Simulation summary

Within r2SCAN, La3Ru7 in P21/m is found to have a net magnetization of 0.00 μB per atom.
Mg$_{2}$NiP$_{2}$ in I-42d was studied in r2SCAN+rVV10, where its theoretical bandgap energy equals 0.00 eV.
Ti$_{2}$GeO$_{2}$ in C2/m was studied in r2SCAN (remark: the magnetic order is undecided), where its largest atomic magnetic moment equals 0.18 Bohr magnetons, its magnetisation μ$_{0M}$ equals 0.00 T, its absolute spin polarisation at the Fermi level equals 0.00 % and its E(lowest non-FM order) − E(FM) equals -1 meV per magnetic atom.
PtGaO$_{4}$ in I4$_{1}$md was studied in r2SCAN, where its largest atomic magnetic moment equals 0.30 Bohr magnetons, its magnetisation μ$_{0M}$ equals 0.19 T, its absolute spin polarisation at the Fermi level equals 93 % and its E(lowest non-FM order) − E(FM) equals 18 meV per magnetic atom.
Within r2SCAN, CsRbAu$_{2}$ in Fm-3m is found to have a ρ$_{calc}$ of 6.89 g cm⁻³, a decomposition energy ΔE$_{d}$ (compound minus competing phases) of 19 meV atom⁻¹ and an E$_{coh}$ of 2.39 eV per atom.
Within r2SCAN+rVV10, CaBi(PO4)Cl2 in P21 is found to have a ρ$_{calc}$ of 4.36 g cm⁻³ and an E$_{coh}$ of 4.83 eV per atom.
Within r2SCAN, Ca$_{2}$SbF$_{2}$ in I4/mmm (nonmagnetic calculation) is found to have a formation energy from the elements of -2.98 eV per atom.
Within r2SCAN, Cr6CN3 in R3 is found to have a ρ$_{calc}$ of 6.27 g cm⁻³, a decomposition energy ΔE$_{d}$ (compound minus competing phases) of 189 meV atom⁻¹, an E$_{coh}$ of 4.62 eV per atom and a density of states at the Fermi level of 0.42 per eV per atom.
CuTaO$_{3}$ in P-1 was studied in r2SCAN, where its theoretical bandgap energy equals 1.73 eV. Experimentally, CuTaO3 (R-3c) has a band gap of 2.23 eV (powder, diffuse reflectance).
CaCu4Sn in F-43m was studied in r2SCAN, where its net magnetization equals 0.00 μB per atom.
Mg$_{4}$Si in I4/mmm was studied in r2SCAN, where its formation energy from the elements equals 0.16 eV per atom.
Within r2SCAN+rVV10, Sc$_{4}$As$_{2}$S$_{3}$ in Cm is found to have a ρ$_{calc}$ of 3.72 g cm⁻³, a decomposition energy ΔE$_{d}$ (compound minus competing phases) of 35 meV atom⁻¹, an E$_{coh}$ of 5.49 eV per atom and a density of states at the Fermi level of 0.01 per eV per atom.
Within r2SCAN+rVV10, HfNb2O7 in P21/c is found to have a ρ$_{calc}$ of 6.73 g cm⁻³, a decomposition energy ΔE$_{d}$ (compound minus competing phases) of 13 meV atom⁻¹ and an E$_{coh}$ of 7.22 eV per atom.
K2Mn7Fe4O20(OH)2 in P1 was studied in r2SCAN+U, where its largest atomic magnetic moment equals 3.95 Bohr magnetons, its magnetisation μ$_{0M}$ equals 0.34 T and its E(lowest non-FM order) − E(FM) equals -85.3 meV per magnetic atom.
Within r2SCAN, Zr$_{2}$Co$_{2}$Cd in P4/mbm is found to have a net magnetization of 0.00 μB per atom.
Within r2SCAN, FePd$_{6}$Sn in Fm-3m is found to have a shear modulus μ of 52 GPa and a Young modulus of 141 GPa.
Within r2SCAN, Sc$_{2}$GeSe$_{5}$ in P-1 is found to have a formation energy from the elements of -1.33 eV per atom.
Within r2SCAN+rVV10, Pd$_{5}$As$_{3}$ in P3$_{1}$21 is found to have a ρ$_{calc}$ of 9.63 g cm⁻³, a decomposition energy ΔE$_{d}$ (compound minus competing phases) of 58 meV atom⁻¹, an E$_{coh}$ of 4.25 eV per atom and a density of states at the Fermi level of 0.51 per eV per atom.
Zr$_{2}$CO$_{2}$ in R-3m was studied in r2SCAN+rVV10, where its atomic volume equals 14.5 Å³/atom.
Within r2SCAN, the BeB$_{9}$O$_{13}$(OH)$_{3}$(201) surface in P1 is found to have a surface formation energy of 0.59 J m-2.
SrMo$_{2}$O$_{6}$ in C2/m was studied in the learned potential PET-MAD, at its own relaxed structure and not DFT's, where its V$_{0}$ (MLIP-relaxed structure) equals 13.95 Å³/atom, its E$_{f}$ (MLIP energies, MLIP-relaxed geometries) equals -2.464 eV per atom and its MLIP energy above competing phases (MLIP-relaxed structures) equals 89 meV atom⁻¹.
AuScO in P-1 was studied in r2SCAN, where its formation energy from the elements equals -2.34 eV per atom.
Within r2SCAN+rVV10, harmonic, Al$_{2}$O$_{2}$(CO$_{3}$) in P-1 is found to have a r2SCAN wavenumber of the lowest Γ-point optical phonon (negative when imaginary) of 159 cm⁻¹, a r2SCAN frequency of the highest-lying Γ phonon before the LO-TO correction of 1585 cm⁻¹, a minimum r2SCAN phonon frequency at cell-doubling zone-boundary points (negative if imaginary) of 57 cm⁻¹, a largest-magnitude imaginary frequency in the r2SCAN phonon spectrum (shown as negative, 0 if none) of 0 cm⁻¹, a highest frequency in the r²SCAN phonon dispersion of 1684 cm⁻¹ and a r2SCAN phonon frequency averaged over all modes of 587 cm⁻¹.
Within r2SCAN+U, Y2Mo2O7 in I41/a is found to have a theoretical bandgap energy of 0.87 eV.
VCrH4 in P4/mmm was studied in r2SCAN, where its net magnetization equals 0.00 μB per atom.
phi-Mn$_{3}$Al$_{10}$ was studied in r2SCAN, where its ρ$_{calc}$ equals 3.75 g cm⁻³, its decomposition energy ΔE$_{d}$ (compound minus competing phases) equals -12 meV atom⁻¹, its E$_{coh}$ equals 3.72 eV per atom and its density of states at the Fermi level equals 0.33 per eV per atom. Experiment gives Mn3Al10 (P63/mmc) a density of 3.708 g/cm³ (X-ray).
V11Mn8Al5 in C2/m (double counting: fixed, bands: r2scan, kelvin: 600) was studied in r2SCAN+DMFT at 600 K with a fixed double counting, paramagnetic, where its DMFT bandgap E$_{g}$ in the PM phase equals 0.0 eV, its effective mass enhancement from dynamical mean-field theory equals 1.43, its electronic specific heat coefficient γ per formula unit from dynamical mean-field theory equals 87.4 mJ/(mol K²), its largest long-lived local moment along one axis in paramagnetic DMFT equals 0.49 Bohr magnetons and its largest DMFT instantaneous on-site magnetic moment (z component) equals 1.97 Bohr magnetons.
Within r2SCAN+rVV10, CuRu2OI6 in C2/m is found to have a formation energy from the elements of -0.28 eV per atom.
Within r2SCAN+rVV10, Sr$_{2}$PdO$_{3}$ in Immm is found to have a bulk elastic modulus of 114 GPa.
Fe2O3 in C2/c was studied in r2SCAN+U, where its atomic volume equals 10.9 Å³/atom. In experiments on Fe2O3 (C2/c), the volume is 10.07 Å³/atom (293 K, diffraction).
LaYO$_{3}$ (lanthanum yttriate) in Cm was studied in the RPA on formation and cohesion (on r2SCAN's orbitals), where its E$_{f}$ (RPA) equals -3.72 eV per atom.
Within r2SCAN+rVV10, NiHfTe$_{4}$ in P6$_{3}$/mmc is found to have a net magnetization of 0.00 μB per atom.